Calculated properties

MACE-MPA-0 (machine-learned potential) predicts that Cs4Li2PBi (space group Amm2) has a volume of 41.6 Å³/atom.
DFT-r2SCAN predicts that Cd4SSe2Te (space group P4/mmm) has a volume of 23.7 Å³/atom.
DFT-r2SCAN predicts that Cu2NiSn (space group P4/mmm, #123) has a volume of 13.4 Å³/atom. In experiments on Cu2NiSn (Fm-3m), the volume is 13.26 Å³/atom (diffraction).
DFT-r2SCAN gives Cd2Pb3SnS6 (space group P3m1) a volume of 24.0 Å³/atom.